formula; symmetry; method; volume per atom [Å3/atom]; experimental value
SrLa₃Ti₄O₁₂; P1; r2SCAN+U; 12; -
Na2FeU2(C2O4)6·4H2O; P-1; r2SCAN+U; 11; -
YbAg₃Cl₆; P1̄; r2SCAN+rVV10; 24; -
C14H10O5; P-1; r2SCAN+rVV10; 9; -
Cu₁₃Ge₃WS₁₆; P4̄3n; r²SCAN; 18; volume 18.10 Å³/atom (293 K, diffraction)
Rb₂NaEuBr₆; Fm3̄m; r2SCAN+rVV10; 35; -
RbAlP2Se7; C2; r2SCAN+rVV10; 28; -
TbRhSi3; I4mm; r²SCAN; 17; -